{"formula": "cubic AlCMn3", "sg": "#221", "case": "-2.4% uniaxial strain parallel to [110]", "observed": "AlCMn3 (Pm-3m): net moment = 0.72 μB/atom (extrapolated to 0 K, from the saturation magnetisation, on an induction-melted alloy)", "xc": "GGA-PBEsol", "net magnetization [μB/atom]": 0.78}
{"formula": "tetragonal AlLa2O6Ru", "sg": "#87", "case": "(001) biaxial strain, ε = +1.5%", "xc": "GGA-PBE", "net magnetization [μB/atom]": 0.10}
{"formula": "K3NaCuCl6", "sg": "R-3m", "xc": "HSE", "net magnetization [μB/atom]": 0.09}
{"formula": "orthorhombic Nb3O8V", "sg": "#65", "case": "ε = +2.4% along [001], all other strain components zero", "xc": "r²SCAN", "net magnetization [μB/atom]": 0.33}
{"formula": "cubic Co", "sg": "#225", "case": "ferromagnetic order", "observed": "Co (close-packed cubic, Fm-3m): saturation moment per atom = 1.7 μB", "xc": "WC", "net magnetization [μB/atom]": 1.67}
{"formula": "monoclinic B3FeNi2", "sg": "#12", "case": "under +1.5% shear between [100] and [010]", "xc": "GGA-PBE", "net magnetization [μB/atom]": 0.12}
{"formula": "hexagonal Fe6Ge6Zr", "sg": "#191", "case": "ferromagnetic order", "xc": "GGA-PBEsol", "net magnetization [μB/atom]": 0.81}
{"formula": "CuIn2GeO6", "sg": "P-6m2", "xc": "GGA-PBEsol", "net magnetization [μB/atom]": 0.11}